Computed values

With DFT (LDA), we obtain for SnHfS3 (#62) a lattice constant a of 8.975 Å, a lattice constant b of 3.637 Å, a lattice constant c of 13.48 Å, a density of 5.939 g/cm³, a mean distance to the nearest neighbour of 2.518 Å and a shortest distance between two atoms of 2.486 Å. As measured, it has a = 9.139, b = 3.694, c = 13.875 Å (diffraction, on the paper's own axes) and a density of 5.578 g/cm³ (orthorhombic, calculated from X-ray cell).
Calculations on indium-site mercury (Hg_In) in w-InN (1 out of 18) with DFT-r2SCAN yield a lattice constant a of 3.553 Å, a lattice constant c of 5.760 Å, a mean distance from the doped site to its 4 nearest neighbours of 2.297 Å and a change in volume per atom of 0.678 %.
Calculations on GaAl6P5As2 (#160) with DFT-PBE yield a lattice constant a of 3.939 Å and a lattice constant c of 67.54 Å.
Calculations on sodium-site magnesium (Mg_Na) in NaNCO (#160) (1 out of 8) with DFT-r2SCAN yield a lattice constant a of 3.565 Å, a lattice constant c of 14.73 Å, a mean distance from the doped site to its 6 nearest neighbours of 2.155 Å and a change in volume per atom of -1.969 %.
With DFT-PBEsol, we obtain for gallium-site cadmium (Cd_Ga) (site 1 of 8) in In2Ga8As5Sb5 (#1) (1 out of 16) a lattice constant a of 4.210 Å, a lattice constant b of 7.364 Å, a lattice constant c of 17.50 Å, a mean distance from the doped site to its 4 nearest neighbours of 2.703 Å and a change in volume per atom of 0.644 %.
Calculations on iodine-site tellurium (Te_I) (site 3 of 6) in CuI (#156) (x_Te = 5.56%) with PBE+D3(BJ) yield a lattice constant a of 4.060 Å, a lattice constant c of 21.09 Å, a mean distance from the doped site to its 4 nearest neighbours of 2.570 Å and a change in volume per atom of -0.311 %.
Calculations on rock-salt HfN with DFT-PBE yield a lattice constant a of 4.549 Å. Experiment gives it a = 4.526 Å (cubic).
With DFT-PBE, we obtain for oxygen-site chlorine (Cl_O) (next to 2 Ta) in Ba2ScTaO6 (#38) (1 out of 18) a lattice constant a of 8.382 Å, a lattice constant b of 5.991 Å, a lattice constant c of 5.988 Å, a mean distance from the doped site to its 2 nearest neighbours of 2.522 Å and a change in volume per atom of 3.371 %.
Calculations on InGaSeTe (#187) with PBE+D3(BJ) yield a lattice constant a of 4.056 Å and a lattice constant c of 16.81 Å.
With DFT-PBE, we obtain for oxygen-site phosphorus (P_O) in HfSiO4 (#141) (1 out of 24) a lattice constant a of 6.734 Å, a lattice constant c of 6.113 Å, a mean distance from the doped site to its nearest neighbour of 2.069 Å and a change in volume per atom of 4.327 %.
Calculations on Ta2WS6 (#8) with PBE+D3(BJ) yield a lattice constant a of 5.641 Å, a lattice constant b of 9.772 Å, a lattice constant c of 6.216 Å, a density of 7.507 g/cm³, a mean distance to the nearest neighbour of 2.428 Å and a β of the conventional cell of 107.6 °.
Calculations on A15 Mo3Pt with DFT-PBEsol yield a lattice constant a of 4.958 Å. When it is measured, a = 4.987 Å (diffraction).
Calculations on gallium-site lead (Pb_Ga) (site 3 of 5) in Ga5AlP4As2 (#156) (1 out of 15) with DFT-PBE yield a lattice constant a of 3.978 Å, a lattice constant c of 19.82 Å, a mean distance from the doped site to its 4 nearest neighbours of 2.687 Å and a change in volume per atom of 2.461 %.
Calculations on As2Se3 (#12) with PBE+D3(BJ) yield a lattice constant a of 13.24 Å, a lattice constant b of 3.750 Å and a lattice constant c of 9.274 Å. Experimentally, As2Se3 (C2/m) has a = 13.37, b = 3.73, c = 9.31 Å (powder, diffraction, on the paper's own axes).
Calculations on Si3CGe2 (#156) with DFT-PBEsol yield a lattice constant a of 3.643 Å and a lattice constant c of 9.113 Å.
Calculations on Li4CdP2 (#166) with DFT-PBE yield a lattice constant a of 4.370 Å, a lattice constant c of 24.37 Å, a density of 2.499 g/cm³, a mean distance to the nearest neighbour of 2.494 Å and a shortest distance between two atoms of 2.417 Å.
Calculations on palladium-site platinum (Pt_Pd) (site 4 of 4) in Ba2Pd7Hg3O14 (#12) (1 out of 7) with DFT-PBE yield a lattice constant a of 10.79 Å, a lattice constant b of 6.493 Å, a lattice constant c of 10.94 Å, a mean distance from the doped site to its 4 nearest neighbours of 1.992 Å and a change in volume per atom of 0.691 %.
Calculations on selenium-site chlorine (Cl_Se) (site 3 of 3) in TiSSe (#156) (1 out of 12) with PBE+D3(BJ) yield a lattice constant a of 3.414 Å, a lattice constant c of 17.27 Å, a mean distance from the doped site to its 3 nearest neighbours of 2.509 Å and a change in volume per atom of 0.395 %.
With PBE+D3(BJ), we obtain for Sb2Se3 (Pnma) a lattice constant a of 11.69 Å, a lattice constant b of 3.991 Å, a lattice constant c of 11.33 Å, a density of 6.036 g/cm³, a mean distance to the nearest neighbour of 2.687 Å and a mean spacing of the layers of 5.847 Å. When Sb2Se3 (Pnma) is measured, a = 11.788, b = 3.979, c = 11.635 Å (300 K, powder XRD, on the paper's own axes) and the density is 5.81 g/cm³ (300 K).
Calculations on aluminum-site cadmium (Cd_Al) (next to 1 N) in Al3N2P (#156) (x_Cd = 8.33%) with DFT-PBE yield a lattice constant a of 3.294 Å, a lattice constant c of 8.669 Å, a mean distance from the doped site to its nearest neighbour of 2.187 Å and a change in volume per atom of 0.772 %.
With DFT-PBEsol, we obtain for Pd2Si (#157) a lattice constant a of 6.471 Å and a lattice constant c of 3.444 Å.
Calculations on Zr substituting for Y in C15 YFe2 (Fd-3m) (1 in 8) with DFT-PBE yield a lattice constant a of 7.233 Å, a mean distance from the doped site to its 16 nearest neighbours of 3.002 Å and a change in volume per atom of -1.193 %.
With DFT-r2SCAN, we obtain for Na6AsPS8 (#81) a lattice constant a of 6.955 Å and a lattice constant c of 7.114 Å.
Calculations on copper-site gold (Au_Cu) in ZrCu2Cd (#225) (1 out of 16) with DFT-PBE yield a lattice constant a of 6.433 Å, a mean distance from the doped site to its 8 nearest neighbours of 2.845 Å and a change in volume per atom of 1.328 %.